First-principles data

| formula | symmetry | case | theory | remark | result | experimental value |
|---|---|---|---|---|---|---|
| tetragonal MgH$_{2}$ | - | - | r2SCAN meta-GGA | - | κ$_{lat}$ along the a axis at 300 K from the phonon Boltzmann equation in r2SCAN 32.58 W/mK; r2SCAN lattice thermal conductivity κ$_{L}$ in the b direction at 300 K from the phonon Boltzmann equation 32.58 W/mK; lattice thermal conductivity along the c axis at 300 K (BTE, r2SCAN) 47.69 W/mK; Λ at κ$_{cum}$/κ$_{L}$ = 0.5 (r2SCAN phonon BTE, 300 K) 40.0 nm; isotopically pure average lattice thermal conductivity at 300 K (r2SCAN, BTE) 44.12 W/mK; relative weight of four-phonon processes in the scattering of heat-conducting phonons at 300 K (r2SCAN Boltzmann transport) 5.1 % | - |
| InC3Te | P-6 | - | rev-vdW-DF2 | - | heat of formation -0.1 eV atom⁻¹ | - |
| CaGd$_{2}$BeAl$_{2}$Si$_{2}$O$_{12}$ | #142 | - | r2SCAN meta-GGA | the magnetic order is undecided | magnetic moment 0.0 μB/atom | - |
| LuYInSbO$_{7}$ | #74 | - | r2SCAN meta-GGA | - | magnetic moment 0.0 μB/atom | - |
| AlHf3S6 | C2/m | (001) surface | r²SCAN+rVV10 | - | work function Φ 4.6 eV | - |
| ScNb$_{2}$O | #129 | - | r2SCAN meta-GGA | - | heat of formation -1.5 eV atom⁻¹ | - |
| LuInN$_{2}$ | #156 | - | r2SCAN meta-GGA | - | calculated band gap 1.1 eV | - |
| CO$_{2}$ | #205 | - | r²SCAN+rVV10 | - | heat of formation -1.4 eV atom⁻¹ | - |
| NbSiSb | #129 | - | r2SCAN meta-GGA | - | volume per atom 18 Å^3/atom | - |
| In$_{6}$SnS$_{8}$ | #225 | - | r²SCAN+rVV10 | - | heat of formation -0.6 eV atom⁻¹ | - |
| GeSi$_{2}$O$_{6}$ | #145 | - | r2SCAN meta-GGA | - | magnetic moment 0.0 μB/atom | - |
| In$_{3}$Se$_{4}$ | #166 | - | r2SCAN meta-GGA | - | shear modulus 15 GPa; E 39 GPa | - |
| Cs$_{3}$TlSb$_{2}$ | #12 | - | r2SCAN meta-GGA | - | magnetic moment 0.0 μB/atom | - |
| GeNbWO$_{5}$N | #9 | - | r²SCANh | - | low-frequency dielectric constant 30 | - |
| defect chalcopyrite HgIn$_{2}$Se$_{4}$ | - | - | DD-RSH-CAM with spin-orbit coupling | - | calculated band gap 1.6 eV | band gap 1.58 eV (experimental column of Table 2) |
| Y4ScRu3 | P4/mmm | - | r2SCAN meta-GGA | - | shear modulus 37 GPa; E 95 GPa | - |